Simulation summary

When ordered Mg0.125Zn0.875O [P3m1, no. 156] is calculated with HSE03, the calculated energy band gap is 2.46 eV.
We ran PBEsol on ordered Sn0.1Ge0.9 [Cm, no. 8] and found that its atomic volume is 24.2 Å³ per atom.
When WSSe [P-3m1] is calculated with r2SCAN+rVV10, the atomic volume is 19.7 Å³ per atom.
When ordered Zr0.5Ti0.5O2 [P2/c, no. 13] (+2% biaxial (010) strain at constant perpendicular cell length) is calculated with r2SCAN, the electron effective mass m* is 0.82 m0.
We ran PBE+D3(BJ) on HfSiTe [P4/nmm, no. 129] and found that its atomic volume is 20.9 Å³ per atom. Experimentally, it has a volume of 21.84 Å³/atom (diffraction).
We ran PBE on Ta4GeC3 [P-43m, no. 215] and found that its mean density of states in a window of roughly ±0.2 eV centred on EF is 0.370 states/eV per atom.
When Zn3S2Te [P3m1, no. 156] (under biaxial strain of +2% in the (0001) plane) is calculated with PBEsol, the calculated minimum direct energy gap is 0.392 eV.
When Sn2Si4CGe5 [Cm, no. 8] is calculated with PET-MAD-S 1.6 (machine-learned potential), the ΔHf is 0.24 eV per atom.